With PBEsol, we obtain for a (001) slab of PaCl4 (I41/amd) (7.5 Å thick film) a largest local magnetic moment (spin contribution) of 0.974 μ_B. Calculations on a (001) slab of VAu8 (I4/mmm) (4.0 Å thick film) with r2SCAN (remark: not the ground state) yield a largest local magnetic moment (spin contribution) of 2.656 μ_B. With HSE06, we obtain for a (010) slab of BaAg2VS4 (I222) (7.0 Å thick film) a largest local magnetic moment (spin contribution) of 0.984 μ_B. With r2SCAN, we obtain for niobium replacing aluminum (site 2 of 2) in CaAl2O4 (P21/m) (1 in every 8 substituted) (remark: doubtful: differences from other cells or methods may come from unequal k-meshes, smearings or other settings) a largest local magnetic moment (spin contribution) of 0.968 μ_B. With HSE06, we obtain for the (11-20) surface of FeCN2 (P63/mmc) (7.6 Å film) (remark: not the ground state) a largest local magnetic moment (spin contribution) of 3.535 μ_B. With PBEsol, we obtain for KH4MnO2Cl3 (P-1) a largest local magnetic moment (spin contribution) of 4.272 μ_B. With AM05, we obtain for monoclinic wolframite-type CuWO4 (remark: not the ground state; doubtful: the smearing may have much effect on the result) a largest local magnetic moment (spin contribution) of 0.012 μ_B. Experiment gives CuWO4 (triclinic cuproscheelite, P-1) an ordered moment of 0.67 μB (for Cu). Calculations on Cr2Se2ClI (Pmm2) with TASK yield a largest local magnetic moment (spin contribution) of 3.469 μ_B. Calculations on Cs2UI4Br2 (I4/mmm) with r2SCAN yield a largest local magnetic moment (spin contribution) of 2.115 μ_B. Calculations on H2CuFe2As2O10 (P-1) with PBEsol (remark: not the ground state; doubtful) yield a largest local magnetic moment (spin contribution) of 3.816 μ_B. Calculations on Al14GeP10Sb5 (C2) with r²SCAN+rVV10 yield a largest local magnetic moment (spin contribution) of 0.133 μ_B. With HSE06, we obtain for a (010) slab of Ti2VO6 (Pnnm) (9.9 Å thick film) a largest local magnetic moment (spin contribution) of 0.779 μ_B. Calculations on Na5Co2S4Br (I4mm) with r2SCAN yield a largest local magnetic moment (spin contribution) of 2.314 μ_B. Calculations on ErSeI (Pmmn) with HISS (remark: not the ground state) yield a largest local magnetic moment (spin contribution) of 2.999 μ_B. Calculations on rhenium replacing copper in CuBS2 (I-42d) (10% Re doping) with r2SCAN (remark: doubtful: differences from other cells or methods may come from unequal k-meshes, smearings or other settings) yield a largest local magnetic moment (spin contribution) of 0.882 μ_B. Calculations on chromium replacing copper in a sheet of CuGeO3 (1 in every 6 substituted) with r²SCAN+rVV10 (remark: doubtful: differences from other cells or methods may come from unequal k-meshes, smearings or other settings) yield a largest local magnetic moment (spin contribution) of 2.513 μ_B. Calculations on a (11-20) slab of Gd2Tl (P63/mmc) (5.4 Å thick film) with PBEsol (remark: doubtful: the result may have an error that comes from the set-up or the analysis) yield a largest local magnetic moment (spin contribution) of 7.376 μ_B. With optPBE-vdW, we obtain for Zr8CrFe2Pt (C222) (remark: doubtful) a largest local magnetic moment (spin contribution) of 0.427 μ_B. Calculations on tin replacing vanadium in palmierite-type Sr3V2O8 (25% Sn doping) with LDA+U (remark: doubtful: the cell's symmetry or starting geometry may have kept it from a lower structure) yield a largest local magnetic moment (spin contribution) of 0.312 μ_B. Calculations on PrSF (P4/nmm) with LDA+U yield a largest local magnetic moment (spin contribution) of 1.930 μ_B. With WC, we obtain for Al15SiP12As4 (Imm2) (remark: doubtful) a largest local magnetic moment (spin contribution) of 0.045 μ_B. With HSE06, we obtain for a (110) slab of TiVRhGa (F-43m) (10.8 Å thick film) a largest local magnetic moment (spin contribution) of 2.535 μ_B. Calculations on Hf2VSnS8 (P2/m) with r²SCAN+D3(BJ) yield a largest local magnetic moment (spin contribution) of 1.092 μ_B. With PBEsol+U, we obtain for RbMnO6I (P312) a largest local magnetic moment (spin contribution) of 2.960 μ_B.